Computed values

At the r2SCAN level, Ti2InS(11-20) (R3m) (8.4 Å slab) shows a work function of 3.5 eV.

At the r2SCAN level, MnFeCoPd(110) (P4mm) (5.8 Å slab) shows a work function of 4.5 eV.

According to r2SCAN, the (100) surface of YVGe (P4/nmm) (3.9 Å film) has a mean distance to the nearest neighbour of 2.633 Å, a distance between the film's outermost nuclei of 2.084 Å and a shortest distance between two atoms of 2.514 Å.

At the HSE06 level, neutral V_I in AgCu2I4 (P-42m) (cell size N_atoms = 28) shows a density of states within about 0.4 eV of the Fermi level of 0.541 states/eV per atom.

At the r2SCAN level, Y6Sb5Se(010) (C2/m) (6.4 Å slab) shows a mean distance to the nearest neighbour of 2.981 Å, a distance between the film's outermost nuclei of 4.624 Å and a shortest distance between two atoms of 2.863 Å.

According to r2SCAN, Ti2IrGe2(100) (P4/mnc) (6.4 Å slab) has a calculated band gap of 0.0 eV.

At the N12 level, a two-dimensional (2D) nanosheet of strontium hydride iodide shows a calculated widest gap near the Fermi level of 3.929 eV and a calculated gap between filled and empty levels of 3.929 eV.

According to LDA, neutral O_i in Ti6Sn2O (P-3m1) (pure-element reservoirs, 27-atom supercell) (remark: doubtful: it includes the strain energy of another functional's geometry) has a formation energy of -4.3 eV.

According to r2SCAN+SOC, Zn_Pt in RuPtNiAl3 (P4mm) (substitution level 1/4) has a substitution energy of 1.9 eV.

According to r2SCAN, Mg_Al in AlSBr (C2/m) (substitution level 1/12) (remark: doubtful: it includes the strain energy of another functional's geometry) has a substitution energy of 1.1 eV.

According to LDA, a neutral Si interstitial in alpha-cristobalite SiO2 (P41212) (24-atom cell) has a calculated widest gap near the Fermi level of 2.643 eV and a calculated gap between filled and empty levels of 1.258 eV. Experiment gives SiO2 (P3221) an optical gap of 8.5 eV (the onset of absorption, not the exciton's peak, at 80 K, by optical absorption, on a single crystal).

At the PBEsol+D3(BJ) level, gold(0001) (R-3m) (7.1 Å slab) (remark: doubtful: it includes the strain energy of another functional's geometry) shows a surface energy of 1.7 J/m². As measured, Au (Fm-3m) has a mean surface energy of 1.41 J/m² (near melting point).

According to r2SCAN, neutral Al_Ga (site 2 of 3) in Ga3AlP2As2 (Pm) (pure-element reservoirs, 32-atom supercell) has a formation energy of -0.4 eV.

At the r2SCAN+SOC level, the (110) surface of Zr2Ru3PdSi3 (Amm2) (7.1 Å film) (remark: doubtful: it includes the strain energy of another functional's geometry) shows a surface energy of 2.1 J/m².

At the HISS level, O_B in Pd5Cu5B2 (F-43m) (substitution level 1/4) shows a density of states within about 0.4 eV of the Fermi level of 0.216 states/eV per atom.

At the PBEsol level, V4GaGeC2 (P-6m2) shows a volume of 12 Å³ per atom.